Computed values

crystal & symmetry & case & experimental value & method & remark & result \\
\hline
Li2C2O2N8·4H2O & P-1 & (10-1) surface & - & r²SCAN+rVV10 & - & semilocal EA 3.08 eV; semilocal ionization energy 6.58 eV \\
orthorhombic Cs2Pd3S4 & Fmmm, orthorhombic & - & Cs2Pd3S4 (C2/m): volume 25.94 Å³/atom (diffraction) & r²SCAN+rVV10 & - & mean atomic volume 25.9 Å³/atom \\
rhombohedral NaInSe2 & R-3m, rhombohedral & - & - & r²SCAN+rVV10 & - & mass density 5.19 g/cm^3; formation energy with respect to competing phases -63 meV atom⁻¹; cohesive energy 3.31 eV per atom \\
PdZrF6 & R-3 & (01-12) surface & - & HSE06, as a correction to r²SCAN+rVV10 & - & IP_HSE06 9.44 eV; HSE06 electron affinity of the most stable surface 5.10 eV \\
orthorhombic Ca12Pd6ZnIn48 & Cmmm, orthorhombic & spin polarization neglected & - & r2SCAN & - & ΔHf -0.42 eV per atom \\
La5Zn2O2 & Ima2 & - & - & r²SCAN+rVV10 & - & net magnetization 0.00 μB per atom \\
hexagonal Zr3Al3C5 & P6_3/mmc, hexagonal & S interstitial (S_i) & - & r2SCAN & - & change in total magnetic moment of the cell on adding one S atom 0.00 μ_B \\
trigonal CsCu3O2 & P-3m1, trigonal & - & - & r²SCAN+rVV10 & no self-trapped carrier was found & stabilisation energy of the self-trapped hole relative to the delocalised hole 0.00 eV \\
ZrCoGa5 & P4/mmm & (102) surface, no spin & - & PBEsol & - & E_vac − EF 4.34 eV \\
(010) orthorhombic CaGdZn4 surface & Imm2, orthorhombic & - & - & r2SCAN & - & surface energy 1.08 J m-2 \\
UBr3F & C2/m & - & - & r²SCAN+D4 & the magnetic order is undecided & net magnetization 0.40 μB per atom \\
(321) cubic CaMg3Zn12S16 surface & I-43m, cubic & - & - & r2SCAN & perhaps lowered by a distortion & surface energy 0.70 J m-2 \\
(10-10) hexagonal CuSb surface & P6_3/mmc, hexagonal & - & - & PBEsol & - & surface energy 0.63 J m-2 \\
(100) tetragonal BaCu2O2 surface & I4_1/amd, tetragonal & - & - & r²SCAN+rVV10 & - & ionisation energy 3.46 eV \\
(210) orthorhombic Nb3N surface & Pnma, orthorhombic & - & - & LDA & - & E_vac − EF 4.40 eV \\
monoclinic CdC4N2H4Cl2 & C2/m, monoclinic & - & - & evGW0 & - & calculated band gap 5.67 eV \\
(001) parkerite-type Rh3Bi2S2 surface & - & - & - & the study of adsorption in HSE06+D4 (starting from r²SCAN's structures) & - & hydrogen adsorption energy E_ads at the HSE06-D4 level 0.25 eV; E_ads of CO (HSE06+D4) -0.91 eV; difference in adsorption energies (H minus CO) at the HSE06-D4 level 1.16 eV \\
(113) tetragonal ZrPd6Bi surface & P4/mmm, tetragonal & - & - & r²SCAN+rVV10 & - & E_vac − EF 4.59 eV \\
Ti4SiN3 & P63/mmc & - & - & r2SCAN & - & mass density 4.99 g/cm^3; formation energy with respect to competing phases 32 meV atom⁻¹; cohesive energy 6.34 eV per atom; electronic density of states at the Fermi level N(EF) 0.44 per eV per atom \\
hexagonal Hf3Se2 & P6_3/mmc, hexagonal & - & - & r²SCAN+rVV10 & - & net magnetization 0.00 μB per atom \\
orthorhombic La2NbO5 & Pnma, orthorhombic & - & - & HSE06 & - & calculated minimum direct energy gap 1.76 eV; calculated band gap with SOC 1.47 eV; mass density 5.79 g/cm^3; formation energy with respect to competing phases 74 meV atom⁻¹ \\
(100) monoclinic Ba2Sn3O8 surface & C2/m, monoclinic & - & - & G0W0@r²SCAN, with the vacuum from r²SCAN & - & G0W0 electron affinity of the most stable surface 0.12 eV; ionisation potential of the most stable crystal face from one-shot GW 4.55 eV \\
LiGeTe2 & P-1 & - & - & G0W0@r²SCAN (with r²SCAN's spin-orbit coupling added) & - & calculated offset of the smallest direct gap above the band gap in G0W0 with SOC 0.28 eV \\
Ag2VO2(AsO4) & P-1 & - & - & r2SCAN & - & shear modulus 23 GPa; E 62 GPa \\
cubic Er3Cu3Sb4 & I-43d, cubic & - & - & r2SCAN & - & bulk modulus B0 86 GPa \\
tetragonal Ag2MgGeTe4 & I-42m, tetragonal & - & - & HSE06+D3 & - & calculated minimum direct energy gap 0.92 eV; calculated band gap with SOC 0.68 eV; mass density 5.63 g/cm^3; formation energy with respect to competing phases 80 meV atom⁻¹ \\
orthorhombic CsYHgSe3 & Cmcm, orthorhombic & - & - & r²SCAN+rVV10 & - & bulk modulus B0 28 GPa \\
rhombohedral CdSn2As2 & R-3m, rhombohedral & neutral vacant Cd site (Va_Cd), Cd-rich conditions & - & r²SCAN+rVV10 & - & E_f 0.32 eV \\
NbSeBr3 & P2/c & (110) surface, slab: large & - & the study of adsorption in HSE06+D4 (starting from r²SCAN+rVV10's structures) & - & hydrogen adsorption energy E_ads at the HSE06-D4 level 1.18 eV \\
tetragonal Bi2O2Te (bismuth oxytelluride) & I4/mmm, tetragonal & P dopant on an O site (P_O) & - & the study of a defect (r²SCAN, against HSE06's band edges) & - & defect formation energy for a midgap Fermi level, minimized over the allowed atomic chemical potentials 6.75 eV \\
triclinic Pt13B2 & P-1, triclinic & - & - & r2SCAN & - & bulk modulus B0 235 GPa \\
rhombohedral V3Mo3Ge2 & R32, rhombohedral & - & - & r2SCAN & - & net magnetization 0.00 μB per atom \\